HSE06 run on Y3FeAl3Sn2 in P-62m, (10-10) surface, 18.6 Å film finished: calculated band gap = 0.00 eV
HSE06 run on Al2NP in Cm, (010)-oriented surface, 3.5 Å thick film finished: calculated band gap = 3.63 eV
HSE06 run on Ag3ZnAl6 in P-3m1, (10-10)-oriented surface, 10.2 Å thick film finished: calculated band gap = 0.00 eV
r2SCAN+D3(BJ) run on ReSTe in P-1, sheet, 3 layers finished: calculated band gap = 0.99 eV
HISS run on GaAl2P3 in C222_1, (110)-oriented surface, 5.2 Å thick film finished: calculated band gap = 2.67 eV
r²SCAN run on K2TeI4 in I4/mmm finished: calculated band gap = 1.66 eV
GW (G0W0@r2SCAN) run on B4CO4 in I-4, (110)-oriented surface, 8.1 Å thick film finished: calculated band gap = 7.24 eV
r²SCAN run on BaCu2Se2 in Pnma finished: calculated band gap = 0.99 eV [expt.: band gap 1.63 eV (diffuse reflectance)]
HSEsol run on silver aluminum sulfide (AgAlS2) in R-3m finished: calculated band gap = 2.53 eV [expt.: AgAlS2 (I-42d): band gap 3.13 eV (single crystal, room-temperature gap)]
PBEsol run on Lu2BiO2, slab model of the (101) surface, film thickness ~7 Å, plane indexed on the ordered lattice, Sc replacing the outermost Lu atoms finished: calculated band gap = 0.00 eV
HISS run on CsUO3Cl in P2_1/m finished: calculated band gap = 4.74 eV
HISS run on MnFeIr4Ga8 in C2/m finished: calculated band gap = 0.00 eV